Simulation summary

OsSbTe (space group #14) | HSE06 with spin-orbit coupling | calculated band gap 1.36 eV
FeGe2I6 (space group #12) | HSE06 | calculated band gap 1.44 eV
LuMg3RbSe5 (space group #156) | GW (G0W0 from r2SCAN) | calculated band gap 4.00 eV
CsCuLa2Se4 (space group #160), nonmagnetic calculation | r2SCAN+rVV10 | calculated band gap 1.73 eV
Bi2K2LaLi (space group #115) | HSE06 | calculated band gap 1.47 eV
Ga2Mn2Mo (space group #139) | r²SCAN | calculated band gap 0.00 eV
NbO6RbSrTi (space group #6) | r²SCAN | calculated band gap 2.37 eV
LiB3O5 (space group P1) | r2SCAN+D4 | calculated band gap 7.31 eV [measured: LiB3O5 (Pna21): band gap 7.78 eV (298 K, direct)]
As2BK3 (space group #71) | HSE06 | calculated band gap 1.88 eV
TiAs2O7 (space group C2/c) | HSE06 | calculated band gap 4.58 eV
K2SiTe4Zn (space group #5) | DD-r2SCANH with spin-orbit coupling | calculated band gap 2.57 eV
Ge3N4 (space group #12), start: r²SCAN | GW (G0W0 from r2SCAN) | calculated band gap 2.82 eV
AgPaS3 (space group #63) | HSE06 | calculated band gap 0.87 eV
Li2VF4 (space group Cmmm) | r2SCAN+U | calculated band gap 3.50 eV
TlInS2 (space group Cm) | HSE06 with spin-orbit coupling | calculated band gap 2.48 eV [measured: TlInS2 (layered, C2/c): band gap 2.28 eV (fundamental absorption edge)]
Sc3PbC (space group Pm-3m) | PBE | calculated band gap 0.00 eV
α-SrSiO3 (space group C2/c) | r2SCAN0 | calculated band gap 7.55 eV
monoclinic Ga2S3 (space group #9) | HSE06 | calculated band gap 2.99 eV [measured: band gap 3.05 eV (monoclinic, single crystal, 300 K, thermoreflectance)]
kesterite Cu2ZnGeS4 (space group I-4) | HSE06 | calculated band gap 1.88 eV [measured: band gap 2.11 eV (10 K, optical transmission)]
Be5Ga2Te8 (space group #119) | HSE06 | calculated band gap 1.09 eV
NbO3Tl (space group #46) | PBEsol | calculated band gap 0.83 eV
Ca2Lu2O5 (space group #166) | HSE06 | calculated band gap 5.53 eV
K2O3Pb2 (space group #199) | HSE06 | calculated band gap 2.39 eV
BBe2F2LiO3 (space group #1) | HSE06 | calculated band gap 8.49 eV
HoPdSi (space group Pnma) | PBE (remark: 4f levels left out) | calculated band gap 0.00 eV
B3F11Na2 (space group #1) | TASK | calculated band gap 11.79 eV
KNaBe2P2 (space group P21/m) | r²SCAN | calculated band gap 2.24 eV
N2Na2Si (space group #72) | HSEsol | calculated band gap 3.64 eV
AlCd2LiS4 (space group #111) | HSEsol | calculated band gap 3.26 eV
Cl3Li4NbS2 (space group #166) | HSE06 | calculated band gap 1.37 eV
MgIn2Te4 (space group I-42m) | DD-r2SCANH with spin-orbit coupling | calculated band gap 1.51 eV
TlCrO3 (space group Pnma) | r²SCAN | calculated band gap 0.18 eV